Computed values

K2TaNbO6 (space group R3m), +1.5% biaxial strain in the (0001) plane by PET-OMAD-S (machine-learned potential) -> volume 13.0 Å³ per atom
MnTe (manganese monotelluride) (space group No. 36), +0.75% strain applied along the [010] axis by PET-OMat-S (machine-learned potential) -> volume 32.4 Å³ per atom [experiment: unstrained MnTe (P63/mmc): volume = 24.89 Å³/atom (diffraction)]
Ba2RuPbO6 (space group No. 123), +3.6% strain applied along the [100] axis by SevenNet-0 (machine-learned potential) -> volume 15.6 Å³ per atom
D022 tantalum trialuminide, at 16 GPa by vdW-DF-C09 -> volume 14.3 Å³ per atom [experiment: TaAl3 (I4/mmm) at ambient pressure: volume = 15.75 Å³/atom (293 K, diffraction)]
Hf4ZrO10 (space group No. 12) by MACE-MPA-0 (machine-learned potential) -> volume 11.0 Å³ per atom
PbZnSeTe (space group R3m) by DFT (PBEsol) -> volume 25.3 Å³ per atom
La2ScFeO6 (space group No. 148), at 5 GPa by r2SCAN meta-GGA (remark: doubtful: the run may have ended in a false, metastable or unconverged electronic or spin state) -> volume 11.8 Å³ per atom
CaSrTa2O6 (space group No. 123) by DFT (PBEsol) -> volume 12.8 Å³ per atom
Nb2CN (space group No. 129), +4.5% strain applied along the [001] axis by DFT (PBE) -> volume 11.4 Å³ per atom
CdHgBr4 (space group P-4m2), +0.75% biaxial strain in the (001) plane by PET-MAD-S 1.6+D3(BJ) (machine-learned potential) -> volume 32.9 Å³ per atom
cubic caesium lead chloride (space group No. 221), biaxially strained by +0.8% in the (001) plane by DFT (PBE) -> volume 38.0 Å³ per atom [experiment: unstrained CsPbCl3 (Pm-3m): volume = 35.22 Å³/atom (diffraction)]
Mn2SSe (space group No. 187), -1% strain applied along the [1-100] axis by DFT (PBEsol) -> volume 15.7 Å³ per atom
tetragonal AISe by r2SCAN meta-GGA -> volume 28.1 Å³ per atom [experiment: volume = 27.27 Å³/atom (diffraction)]
Ta2WCo9 (space group R3m), +1.5% uniaxial strain along [11-20] by PET-OMat-S (machine-learned potential) -> volume 11.9 Å³ per atom
LiZnPO4 (lithium zinc orthophosphate) (space group No. 82), +2% strain applied along the [001] axis by DFT (PBEsol) -> volume 11.9 Å³ per atom [experiment: unstrained LiZnPO4 (Cc): volume = 11.97 Å³/atom (diffraction)]
AgCuAl3 (space group P2/m), +0.5% uniaxial strain along [100] by DFT (PBEsol) -> volume 16.2 Å³ per atom
MgZn5O6 (space group No. 8) by DFT (PBE) -> volume 12.4 Å³ per atom
α-titanium (space group No. 194) by DFT-LDA -> volume 16.1 Å³ per atom [experiment: volume = 17.66 Å³/atom (diffraction)]
GeO (space group P4/nmm) by optB88-vdW -> volume 15.2 Å³ per atom
Li2IBr (space group No. 123) by r2SCAN meta-GGA -> volume 24.3 Å³ per atom
WMoS3Se (space group Cm) by PBE+D3(BJ) -> volume 17.9 Å³ per atom
CdO (cadmium monoxide) (space group No. 194) by r2SCAN+D4 -> volume 17.9 Å³ per atom [experiment: CdO (Fm-3m): volume = 12.94 Å³/atom (diffraction)]
HfCrN2 (space group No. 164) by r2SCAN meta-GGA -> volume 10.6 Å³ per atom
Cu3TaTe4 (space group P-43m) by PET-OMAD-S (machine-learned potential) -> volume 25.2 Å³ per atom
Ni6Si2Ge (space group No. 174), at 5 GPa by DFT (PBEsol) -> volume 10.7 Å³ per atom
tetragonal SrSnO3 (space group I4/mcm), +0.75% uniaxial strain along [001] by DFT (PBEsol) -> volume 13.3 Å³ per atom [experiment: unstrained SrSnO3 (Pnma): volume = 13.07 Å³/atom (diffraction)]
AlPS4 (aluminium thiophosphate) (space group No. 82) by TPSS -> volume 23.3 Å³ per atom [experiment: AlPS4 (P222): volume = 23.99 Å³/atom (diffraction)]
Cd3Ti (space group Fm-3m), at 8 GPa by optB88-vdW -> volume 18.2 Å³ per atom
MnPtAgPb (space group No. 111) by DFT (PBEsol) -> volume 17.8 Å³ per atom
GaP (space group R-3m) by r2SCAN meta-GGA -> volume 20.6 Å³ per atom [experiment: GaP (F-43m): volume = 20.24 Å³/atom (diffraction)]
GeSi2O6 (space group C2), +1.5% biaxial strain in the (100) plane by DFT (PBE) -> volume 14.0 Å³ per atom
perovskite-type Mn4C, biaxially strained by -1% in the (111) plane by SevenNet-l3i5 (machine-learned potential) -> volume 10.6 Å³ per atom